formula  symmetry  system  experimental value  theory  remark  result
lithium iron selenide LiFeSe2  I-42d  -  -  HSE06  not the ground state; doubtful: it includes the strain energy of another functional's geometry  E_f -0.53 eV atom⁻¹
strontium lead sulfide Sr4PbS5  I4/mmm  -  -  HSE06  -  calculated E_gap 1.98 eV
KMgSbBr2Cl4  C2  -  -  r2SCAN+rVV10  -  average volume per atom 30.0 A^3/atom
C16H4F6P2O2  P-1  -  -  HSE06+D3(BJ)  -  average volume per atom 12.1 A^3/atom
cesium iodate (CsIO3)  R3m  -0.8% (0001) biaxial strain  -  BLYP  -  electron effective mass 0.61 m₀
yttrium germanide YGe  P63/mmc  initially NiAs-type  YGe (Cmcm): band gap = 0 eV (metallic, no gap)  HSE06  -  calculated E_gap 0.00 eV
AgCu2Sn5  Cm  -  -  PET-OMat-S (machine-learned potential)  doubtful: it relaxed to a cell whose proportions differ from the given one's by over 8%  E_f 0.07 eV atom⁻¹
D03-ordered triiron aluminide  -  uniaxial [110] strain of +0.75%  unstrained Fe3Al (Fm-3m): density = 6.72 g/cm³  PBEsol  -  ρ 7.098 g/cm³; mean nearest-neighbour distance 2.450 Å; shortest Al nearest-neighbour distance 2.450 Å; longest center-to-vertex distance in the Al coordination polyhedron 2.458 Å; mean ε_trans -0.229 %
AsOF  P41212  -  -  r2SCAN  -  ρ 4.104 g/cm³; mean nearest-neighbour distance 1.824 Å; length of lattice vector a 5.053 Å; lattice constant c 6.969 Å; average of the 6 shortest interatomic distances from the As site 2.229 Å
YSb2O4Cl  P4/mmm  -  -  HSE12  -  calculated E_gap 1.92 eV
C16H8N2  P-1  at a pressure of 4 GPa  -  rVV10  -  electron effective mass 1.44 m₀
VCrPt6  P-6m2  -  -  r2SCAN  -  E_f -0.37 eV atom⁻¹
gadolinium niobate (GdNbO4)  C2/c  under uniaxial strain of +2% in the [010] direction, other dimensions fixed  -  PBEsol  -  mean nearest-neighbour distance 1.958 Å; shortest Gd nearest-neighbour distance 2.326 Å; longest center-to-vertex distance in the Gd coordination polyhedron 2.461 Å
C18Br6  Fdd2  at a pressure of 3 GPa  C18Br6 (Fdd2): a = 13.647, b = 21.689, c = 12.508 Å (150 K, diffraction, on the paper's own axes)  r2SCAN+D3(BJ)  -  length of lattice vector a 12.38 Å; b lattice parameter 21.00 Å; lattice constant c 12.21 Å; ρ 2.911 g/cm³; mean nearest-neighbour distance 1.425 Å; shortest C nearest-neighbour distance 1.227 Å
GeSbTe3  P21/m  +0.75% shear strain between [010] and [100]  -  rev-vdW-DF2  -  elastic strain energy 0.056 meV/atom; shearing stress (τ) 0.079 GPa
AsGaCl6  R-3  -  -  r2SCAN  -  average volume per atom 22.6 A^3/atom